Computed values

(010) marcasite-type NiAs$_2$ surface, d$_{slab}$ = 14.4 Å
functional: r2SCAN
density of electronic states g(E) within roughly 0.2 eV on either side of the Fermi level: 0.394 states/eV per atom

(110) CsCl-type NiMn surface, d$_{slab}$ = 6.1 Å
functional: PBE
density of electronic states g(E) within roughly 0.2 eV on either side of the Fermi level: 0.780 states/eV per atom
degree of spin polarisation around E$_F$: -14.54 %
max. atomic spin moment m$_s$: 3.568 Bohr magnetons

TaNbCN (space group Imm2)
functional: PET-MAD-S 1.6 (machine-learned potential)
incompressibility: 259 GPa

(110) SC16 GaAs surface, d$_{slab}$ = 12.2 Å
functional: LDA
γ$_{surf}$: 0.8 J/m²
measured: GaAs (zinc-blende, F-43m): surface energy 0.86 J/m² ((110) face)

Hf2Ge, (101) film, about 8 Å thick, with Zn for the outermost Hf
functional: PBEsol
work function φ: 4.2 eV

TaNbW3 (space group I4mm)
functional: MACE-MPA-0 (machine-learned potential)
Voigt–Reuss–Hill shear modulus: 108.6 GPa
modulus of elasticity (Hill average): 291.4 GPa
c$_{11}$: 505.6 GPa
c$_{12}$: 200.9 GPa
c$_{13}$: 208.5 GPa
c$_{33}$: 520.4 GPa

TiGaSb (space group Fdd2), (100) surface, 6.6 Å film
functional: PBEsol
γ$_{surf}$: 1.4 J/m²

(001) Rh$_3$Te$_4$ surface (space group C2/m), d$_{slab}$ = 11.8 Å
functional: PBEsol
work function φ: 4.8 eV

(010) Zn$_3$S$_2$Se surface (space group Imm2), d$_{slab}$ = 5.8 Å
functional: r2SCAN
E$_{vac}$ − E$_{CBM}$: 3.4 eV

(11$\bar{2}$0) Al$_2$CTe surface (space group R3m), d$_{slab}$ = 5.5 Å
functional: HSE06@PBE
VBM depth below vacuum: 4.8 eV

cubic elpasolite Rb$_2$KCrF$_6$, Co substituting for Cr ($\mathrm{Co_{Cr}}$), sublattice concentration 1/4
functional: PBE
net spin magnetisation per cell: 9 Bohr magnetons
max. atomic spin moment m$_s$: 2.758 Bohr magnetons

HfTiSe$_2$Te$_2$ (space group P3m1)
functional: rev-vdW-DF2
remark: doubtful
density of electronic states g(E) within roughly 0.4 eV on either side of the Fermi level: 0.299 states/eV per atom

Ta (space group Im-3m)
functional: r²SCAN+SOC
computed energy gap: 0.0 eV
measured: band gap 0 eV (a metal, no gap)

Na$_3$Ta$_2$NbO$_9$ (space group P$\bar{3}$m1)
functional: LDA
remark: doubtful: it includes the strain energy of another functional's geometry
mixing energy relative to NaTaO$_3$ and NaNbO$_3$ in the Pm$\bar{3}$m structure: 0.257 meV/atom

Ti$_4$NbN$_5$ (space group C2/m), neutral N vacancy ($\mathrm{V_{N}}$) (next to 1 Nb and 5 Ti), 30-atom host supercell, chemical potentials taken from the elemental phases
functional: PET-MAD-S 1.6 (machine-learned potential)
defect formation energy: 2.3 eV

Ru$_6$Ga$_5$Al (space group Pmmm), neutral Ru vacancy ($\mathrm{V_{Ru}}$) (next to 8 Ga), 24-atom host supercell, chemical potentials taken from the elemental phases
functional: PET-OMAD-S (machine-learned potential)
defect formation energy: 0.2 eV

Sc$_2$InAl$_3$N$_6$ (space group P31m)
functional: LDA
computed energy gap: 2.7 eV

TaMoSe$_2$Te$_2$ (space group P3m1), I substituting for Te ($\mathrm{I_{Te}}$) (next to 3 Ta), sublattice concentration 1/8
functional: LDA
remark: doubtful: it includes the strain energy of another functional's geometry
energy of substitution: -1.0 eV

(010) ordered InSb$_{0.5}$As$_{0.5}$ surface (space group Cm), d$_{slab}$ = 6.7 Å
functional: PBEsol
mean NN distance: 2.679 Å
geometric slab thickness excluding atomic radii: 5.202 Å
closest atom–atom distance: 2.614 Å

CdHg3Te4 (space group P-43m)
functional: PBEsol
remark: doubtful
Voigt–Reuss–Hill shear modulus: 11.21 GPa
modulus of elasticity (Hill average): 30.88 GPa
Poisson's ratio (Hill): 0.377
longitudinal sound speed in the polycrystalline material: 2.773 km/s
polycrystalline shear wave velocity: 1.232 km/s
Debye temperature derived from elastic moduli: 127.3 K

ordered W$_{0.5}$Mo$_{0.5}$O$_2$ (space group Cm)
functional: HSE06@PBE
computed energy gap: 1.6 eV

Sc$_8$AlGaN$_{10}$ (space group P$\bar{1}$)
functional: PBE
formation energy from the elements: -1.6 eV per atom

Si$_5$Ge$_2$CSn$_2$ (space group Imm2)
functional: PBE
remark: doubtful: it includes the strain energy of another functional's geometry
mixing energy relative to Si$_5$Ge$_3$Sn$_2$ and Si$_5$C$_3$Sn$_2$ in the Imm2 structure: 1.835 meV/atom

In$_2$GaAlO$_6$ (space group R3), Si substituting for Al ($\mathrm{Si_{Al}}$), sublattice concentration 1/4
functional: LDA
remark: doubtful: it includes the strain energy of another functional's geometry
energy of substitution: 2.1 eV

(001) Si surface, H-terminated 6.8 Å slab
functional: HSE06@PBE
VBM depth below vacuum: 5.7 eV

NaCuSe (space group P4/nmm)
functional: SevenNet-l3i5 (machine-learned potential)
volume per atom: 19 Å^3/atom
measured: volume 19.11 Å³/atom (diffraction)

SrHBr (space group P4/nmm)
functional: PBE
computed largest energy gap near the Fermi level: 3.827 eV
computed E$_{LUMO}$ − E$_{HOMO}$: 3.827 eV

ZrNb$_3$Si$_2$C$_6$ (space group P3m1), B substituting for C ($\mathrm{B_{C}}$) (site 3 of 6), sublattice concentration 1/18
functional: PBE
remark: doubtful: the average over energy may be far from the value at the Fermi level itself, and can even change the other way
density of electronic states g(E) within roughly 0.4 eV on either side of the Fermi level: 0.335 states/eV per atom

costibite (CoSbS), neutral S-on-Sb antisite ($\mathrm{S_{Sb}}$), 24-atom host supercell, chemical potentials taken from the elemental phases
functional: PBE
remark: doubtful: it includes the strain energy of another functional's geometry
defect formation energy: -0.3 eV

(11$\bar{2}$0) MnCo surface (space group P$\bar{6}$m2), d$_{slab}$ = 8.5 Å
functional: MEAM (force field)
γ$_{surf}$: 1.8 J/m²

HfTa2Ge4Si2 (space group P2)
functional: SCAN
density of electronic states g(E) within roughly 0.4 eV on either side of the Fermi level: 0.244 states/eV per atom

GaP
functional: r²SCAN+D3(BJ)
computed largest energy gap near the Fermi level: 1.883 eV
computed E$_{LUMO}$ − E$_{HOMO}$: 1.883 eV
measured: band gap 2.25 eV (p-type)